Simulation summary

* K4CrP2Br2 (P2/m, No. 10): r2SCAN+rVV10 computed bandgap 0.41 eV
* Mg2PoTe (P-6m2, No. 187): DFT-HSE06 computed bandgap 1.25 eV
* KAg2FeV2O8 (P-3, No. 147): DFT-r2SCAN computed bandgap 1.65 eV
* magnesium hexafluorosilicate (P312, No. 149), start: r²SCAN: GW (G₀W₀@r2SCAN) computed bandgap 13.58 eV
* K2NaGaP2 (Ibam, No. 72): DD-r2SCANH with spin-orbit coupling computed bandgap 2.66 eV
* Na5AuSb2 (Pmma, No. 51): DFT-HSE06 computed bandgap 0.32 eV
* Si3P5H7 (P1, No. 1): DFT-HSE06 computed bandgap 3.73 eV
* Ba2TaO3N (Immm, No. 71): DFT-HSE06 computed bandgap 1.87 eV
* CsNbOBr4 (C2, No. 5): r2SCAN+rVV10 computed bandgap 2.14 eV
* Ruddlesden-Popper Sr2CoO4: DFT-HSE06 computed bandgap 0.00 eV
* Li2SrH4 (Cmmm): DD-r2SCANH with spin-orbit coupling computed bandgap 2.88 eV
* Bi2AlI5 (P21/m, No. 11): DFT-HSE06 computed bandgap 1.79 eV
* TlAu(NO2)2 (P-1, No. 2): DFT-r2SCAN computed bandgap 1.42 eV
* Ra2AgSb (Fm-3m): DFT-HSE06 computed bandgap 0.61 eV
* NaAl(CO3)2 (R3, No. 146): DFT-r2SCAN computed bandgap 5.20 eV
* CdInGaTe4 (I-4): DFT-HSE06 computed bandgap 1.80 eV
* SrF2 (Pnma): G0W0 with spin-orbit coupling computed bandgap 11.32 eV
* RhTeBr (C2/m): r2SCAN+rVV10 computed bandgap 0.76 eV
* NaAsS2 (P21/c): DD-RSH-CAM with spin-orbit coupling computed bandgap 2.55 eV; vs measured: band gap = 2.23 eV
* dimagnesium carbide (Fm-3m, No. 225): DFT-HSE06 computed bandgap 1.40 eV
* Hf3TeSe5 (P31m, No. 157): DFT-HSE06 computed bandgap 0.93 eV
* BeBO2F (Pna21, No. 33): DFT-r2SCAN computed bandgap 8.09 eV
* Fr4Sn2S5 (Cm, No. 8): DFT-HSE06 computed bandgap 2.95 eV
* Ba2PdH4 (Pnma): DD-r2SCANH with spin-orbit coupling computed bandgap 2.69 eV